DFT results

Task: estimate the r2SCAN meta-GGA result for Li2Zn3P2H2 (space group I-42d).
Answer: theoretical electronic band gap 1.37 eV

Q: What does r2SCAN meta-GGA give for triclinic AuScO (space group P-1)?
A: The theoretical electronic band gap is 0.00 eV.

Task: estimate the r2SCAN+rVV10 result for monoclinic Bi2IrSe5 (space group P2/m).
Answer: theoretical electronic band gap 0.00 eV

Task: estimate the r2SCAN+rVV10 result for monoclinic CuCo2Se3 (space group P2_1/m).
Answer: theoretical electronic band gap 0.05 eV

Task: estimate the HSE06 hybrid DFT result for TiMo2N4 (space group Cm).
Answer: theoretical electronic band gap 0.00 eV

Task: estimate the HSE06 with spin-orbit coupling result for monoclinic Cs3AgAu2As2 (space group C2/m).
Answer: theoretical electronic band gap 1.62 eV

Task: estimate the HSE06 with spin-orbit coupling result for monoclinic AgSn2As3 (space group Cc).
Answer: theoretical electronic band gap 0.00 eV

Task: estimate the r2SCAN meta-GGA result for Ca5GeP2 (space group P21/c).
Answer: theoretical electronic band gap 1.02 eV

Q: What does r2SCAN meta-GGA give for hexagonal Ga2AlB3 (space group P6_3/mmc)?
A: The theoretical electronic band gap is 0.00 eV.

Task: estimate the HSE06 hybrid DFT result for tetragonal YMn2Cm2O4NCl2 (space group P-4m2).
Answer: theoretical electronic band gap 2.32 eV

Task: estimate the r2SCAN meta-GGA result for TmCrGe (space group P-6) (remark: 4f levels left out).
Answer: theoretical electronic band gap 0.00 eV

Q: What does r2SCAN meta-GGA give for orthorhombic FeNbTe2 (space group Pmna)?
A: The theoretical electronic band gap is 0.00 eV.

Q: What does r2SCAN+U give for monoclinic Na2CrReO6 (space group P2_1/c)?
A: The theoretical electronic band gap is 0.84 eV.

When GeO2 (rutile, P42/mnm) is measured, the band gap is 4.68 eV (10 K, optical absorption).
Task: estimate the DD-RSH-CAM with spin-orbit coupling result for GeO2 (space group Pnma).
Answer: theoretical electronic band gap 6.83 eV

Q: What does HSE06 hybrid DFT give for monoclinic Ca3NbO6 (space group P2_1)?
A: The theoretical electronic band gap is 2.20 eV.

Experimentally, Bi2Se3 (tetradymite type, R-3m) has a band gap of 0.28 eV.
Q: What does HSE06 hybrid DFT give for rhombohedral Bi2Se3 (space group R-3c)?
A: The theoretical electronic band gap is 1.03 eV.

Q: What does r2SCAN meta-GGA give for Ge2O3(TeO3) (space group Cm)?
A: The theoretical electronic band gap is 3.08 eV.

Q: What does r2SCAN meta-GGA give for Sc2VON2 (space group P3m1)?
A: The theoretical electronic band gap is 0.45 eV.

Q: What does HSE06 hybrid DFT give for monoclinic Bi4MnFe3O12 (space group Cc)?
A: The theoretical electronic band gap is 2.32 eV.

Measurements on V2O5 (Pmmn) find a band gap of 2.34 eV.
Q: What does HSE06 hybrid DFT give for monoclinic V2O5 (space group P2_1/m)?
A: The theoretical electronic band gap is 3.29 eV.

Q: What does r2SCAN meta-GGA give for Co4Ni7Zn (space group P4/mmm)?
A: The theoretical electronic band gap is 0.00 eV.

Task: estimate the r2SCAN+U result for orthorhombic CuMnO2 (space group Pnma).
Answer: theoretical electronic band gap 0.83 eV

Task: estimate the r2SCAN meta-GGA result for trigonal CdGa2O2 (space group P-3m1).
Answer: theoretical electronic band gap 0.00 eV

Q: What does HSE06 hybrid DFT give for hexagonal Ba4TiIr2O12 (space group P6_3mc)?
A: The theoretical electronic band gap is 1.79 eV.